Zr2S (P6_3/mmc)
functional: PET-OMAD-S (machine-learned potential)
volume per atom: 19.7 Å^3/atom

SbPO5 (P4/nmm)
functional: GGA-PBEsol
volume per atom: 11.5 Å^3/atom
experimental value: SbPO5 (C2/c): volume = 12.35 Å³/atom (diffraction)